DFT results

| compound | space group | system | functional | remark | result | experiment |
|---|---|---|---|---|---|---|
| Zn₂Na₂CSe | P4mm, no. 99 | under uniaxial strain of -1.2% in the [001] direction | RPBE+D3 | - | mean electron effective mass 0.13 electron masses | - |
| Mn₃Ge | Pm3̄n, no. 223 | - | PBEsol | - | volume 11.2 Å³ per atom | - |
| cubic CsSnBr3 | Pm-3m | - | PBE+SOC | - | volume 41.3 Å³ per atom | - |
| beta-silicon nitride | - | - | PW91 | - | formation energy -1.22 eV per atom | formation enthalpy = -828 kJ/mol, or -1.226 eV/atom (powder, 298.15 K, fluorine combustion calorimetry) |
| NbBiBa₂O₆ | I4/m, no. 87 | - | MACE-MPA-0 (machine-learned potential) | - | lowest optical phonon at the zone centre (negative if imaginary) -44.18 cm⁻¹ | - |
| H₂PbMoO₆ | R3̄, no. 148 | constrained to the H₂SnMoO₆ lattice | SCAN | - | calculated band gap 1.37 eV | - |
| Hf3ZrO8 | P-4m2 | - | PBEsol | - | lattice constant a 3.561 Å; lattice constant c 10.29 Å; density 9.611 g/cm³; mean distance to the nearest neighbour 2.062 Å; shortest distance from Zr to its first shell of neighbours 2.070 Å; longest distance from Zr to its first shell of neighbours 2.070 Å | - |
| L10 CuNi | P4/mmm, no. 123 | - | LDA | - | volume 10.5 Å³ per atom | - |
| AlAuCs₂I₆ | P4/mmm, no. 123 | - | PBE | - | volume 40.8 Å³ per atom | - |
| SnCdGe₂O₇ | C2, no. 5 | under biaxial strain of -1.6% in the (001) plane | r2SCAN | - | volume 12.8 Å³ per atom | - |
| Bi₂Te₂Se | - | freestanding sheet, in-plane strain: +2%, biaxial | PBE | - | energy relative to the unstrained cell 5.206 meV/atom; mean in-plane stress, positive in tension 1.365 N/m | - |
| ZnCdS₂ | P3m1, no. 156 | - | PBEsol | - | lattice constant a 3.937 Å; lattice constant c 19.59 Å; density 4.581 g/cm³; mean distance to the nearest neighbour 2.383 Å; shortest distance from Cd to its first shell of neighbours 2.484 Å; longest distance from Cd to its first shell of neighbours 2.513 Å | - |
| fcc platinum | - | - | PBEsol | doubtful | bulk modulus 288 GPa | bulk modulus = 277 GPa (isothermal) |
| CrCuCaF₆ | P3̄1c, no. 163 | - | PBE+U | - | volume 13.9 Å³ per atom | - |
| CdZnSeTe | P3m1 | +2.25% biaxial strain in the (11-20) plane | Stillinger-Weber (force field) | - | volume 28.8 Å³ per atom | - |
| LiLaVO4 | P4/nmm | no spin | PBE | - | lattice constant a 3.817 Å; lattice constant c 11.49 Å; density 5.172 g/cm³; mean distance to the nearest neighbour 2.024 Å | - |
| BiPO₄ (bismuth phosphate) | Cmcm, no. 63 | under an applied pressure of 3 GPa | HSE06@PBE | - | calculated smallest direct gap 5.628 eV | - |
| DyCrTeO6 | P-31c | - | PBE+U | - | volume 12.7 Å³ per atom | - |
| Cd₄SeTe₃ | Cm, no. 8 | under biaxial strain of -1.2% in the (100) plane | mBJ | - | hole mass (harmonic mean over directions) 0.368 m_e | - |
| Li2TaNbO6 | R-3 | - | r2SCAN | doubtful | hole mass (harmonic mean over directions) 1.706 m_e | - |
| monoclinic sodium carbonate | - | under biaxial strain of +1.5% in the (001) plane | PBEsol+D3(BJ) | - | volume 11.1 Å³ per atom | unstrained Na2CO3 (C2/m): volume = 11.39 Å³/atom (110 K, diffraction) |
| cubic BaPbO3 | Pm-3m | - | PET-OMat-S (machine-learned potential) | - | volume 16.5 Å³ per atom | BaPbO3 (C2/m): volume = 15.47 Å³/atom (diffraction) |
| Ga₂In₄As₃Sb₃ | C2, no. 5 | - | PET-OMAD-S+D3(BJ) (machine-learned potential) | - | formation energy -0.08 eV per atom | - |
| ZrTe₂ (zirconium ditelluride) | - | freestanding sheet | PBE | - | density of states within about 0.2 eV of the Fermi level 0.299 states/eV per atom; mean in-plane Young's modulus of the sheet 40.07 N/m | - |